Computed values

## NiRhAl2 [P4/mmm]
DFT-r2SCAN results
phonon-limited resistivity at 300 K: 9.4 μΩ cm

## WRe [Pm-3m]
DFT-PBEsol results
phonon-limited resistivity at 300 K: 22.3 μΩ cm

## fluorite-type CoSi2 [Fm-3m], at 4 GPa
DFT-PBEsol results
phonon-limited resistivity at 300 K: 8.5 μΩ cm
experimental value: CoSi2 (Fm-3m) at ambient pressure: resistivity = 15 μΩ cm (single crystal, 298 K, high residual resistivity from defects)

## Ti2InC MAX phase, ε_biax = +1% in the (0001) plane
DFT-PBEsol results
phonon-limited resistivity at 300 K: 12.0 μΩ cm
experimental value: unstrained Ti2InC (P63/mmc): resistivity = 20 μΩ cm (polycrystal, 295 K)

## CsCl-type HfRu
DFT-PBEsol results
phonon-limited resistivity at 300 K: 5.6 μΩ cm

## cubic LuH2
DFT-r2SCAN results
phonon-limited resistivity at 300 K: 14.0 μΩ cm
experimental value: resistivity = 9.3 μΩ cm (cubic fluorite, 295 K, four-probe resistivity)

## Nb2AlC MAX phase
DFT-r2SCAN results
phonon-limited resistivity at 300 K: 16.2 μΩ cm
experimental value: resistivity = 29 μΩ cm (300 K)

## NiAs-type PtSn [P63/mmc]
DFT-r2SCAN results
phonon-limited resistivity at 300 K: 7.6 μΩ cm